DFT results

| compound | space group | system | theory | mean atomic volume [Å³ per atom] | observed |
|---|---|---|---|---|---|
| IrCoAl₂ | Fm3̄m | - | PBEsol | 12.5 | - |
| L21 MnPd₂Sb | - | -0.8% uniaxial strain along [001] | PBEsol | 16.1 | unstrained MnPd2Sb (Fm-3m): volume = 16.57 Å³/atom (diffraction) |